DFT-HSE06 gives SrCdCl4 (I41/a) a theoretical band gap of 5.4 eV.
DFT-HSE06 gives Ca₂Ru₃O₈ (C2/m) a theoretical band gap of 1.8 eV.
DD-r²SCANH with spin-orbit coupling gives chalcopyrite AgAlSe₂ a theoretical band gap of 2.8 eV. In the lab, it shows a band gap of 2.55 eV (chalcopyrite).
r²SCANh gives Ba₂Nb₂O₇ (Cmcm) a theoretical band gap of 3.8 eV.
DFT-HSE06 gives NaGaTe2 (I4/mcm) a theoretical band gap of 0.9 eV.
DFT-r2SCAN predicts that MgIr₇ (Fm3̄m) has a theoretical band gap of 0.0 eV.
DD-RSH-CAM with spin-orbit coupling gives CuBC₄N₄ (P4̄3m) a theoretical band gap of 7.4 eV.
DFT-HSE06 predicts that tetragonal zircon BiVO4 (I41/amd) has a theoretical band gap of 3.7 eV.
DFT-r2SCAN predicts that olivine-type Li₂ZnCl₄ has a theoretical band gap of 5.4 eV.
TASK gives Cd₃BeTe₄ (P4̄3m) a theoretical band gap of 2.5 eV.
r²SCAN+rVV10 predicts that AgTa₂Te₄ (Pm) has a theoretical band gap of 0.0 eV.
DD-r²SCANH with spin-orbit coupling predicts that Ba₃V₂O₈ (R3̄m) has a theoretical band gap of 6.7 eV. Experiment gives Ba3V2O8 (R-3m) a band gap of 3.57 eV (powder, UV-vis diffuse reflectance).
r²SCAN+U+rVV10 gives BaYbCo₄O₇ (Cc) a theoretical band gap of 0.6 eV.
DFT-r2SCAN predicts that CaAl2O4 (P21/m) has a theoretical band gap of 5.7 eV.
G0W0 with spin-orbit coupling predicts that Na₂ZnGeO₄ (Pc) has a theoretical band gap of 5.7 eV.
DFT-HSE06 gives Cu₃VS₄ (P4̄3m) a theoretical band gap of 2.0 eV. In experiments on it, the optical gap is 1.3 eV (at an unstated temperature, by infrared absorption).
DFT-HSE06 predicts that MgHg₂ZnSe₄ (I4̄) has a theoretical band gap of 1.4 eV.
an optimally tuned hybrid with spin-orbit coupling gives CuScSnS₃ (Cmc2₁) a theoretical band gap of 2.1 eV.
DFT-r2SCAN gives CaMn₂As₂ (P3̄m1) a theoretical band gap of 0.4 eV.
DFT-HSE06 predicts that Bi₃Mo₂AsO₁₂ (P1) has a theoretical band gap of 3.2 eV.
DFT-r2SCAN predicts that Ba₄CaTi₅O₁₅ (P4/mmm) has a theoretical band gap of 2.2 eV.
HSEsol predicts that Rb₂Sb₄S₇ (P2₁/c) has a theoretical band gap of 1.8 eV.
DFT-r2SCAN predicts that Zr₄Os₂In₅ (Pbam) has a theoretical band gap of 0.0 eV.
DFT-HSE06 predicts that CuSnON (Pmc2₁) has a theoretical band gap of 1.3 eV.